[optB88-vdW] Ti3HfC4 (space group Cmmm), -2% biaxial strain in the (001) plane: density of states within about 0.2 eV of the Fermi level = 0.148 states/eV per atom
[r²SCAN+rVV10] hcp metallic rhodium (space group P63/mmc, No. 194): volume = 14 Å³/atom; vs experimental value: Rh (Fm-3m): volume 13.75 Å³/atom (diffraction)
[AK13] Mg2V2O7 (space group C2/m): hole mass (harmonic mean over directions) = 2.649 m_e
[GFN1-xTB (tight binding)] B5N4P (space group Imm2): volume = 7 Å³/atom
[HSE06+D3(BJ)] TaW3SSe7 (space group P3m1, No. 156), -1% uniaxial deformation along [11-20]: density of states within about 0.4 eV of the Fermi level = 0.144 states/eV per atom
[RPA@PBEsol] TiIr (space group P4/mmm, No. 123) (remark: doubtful: it includes the strain energy of another functional's geometry): formation energy = -0.9 eV/atom
[optPBE-vdW] Rh8Ga (space group I4/mmm) (remark: doubtful: it includes the strain energy of another functional's geometry): formation energy = -0.1 eV/atom
[PBEsol+SOC] La6Pt2Au (space group P-31m, No. 162): density of states within about 0.2 eV of the Fermi level = 1.464 states/eV per atom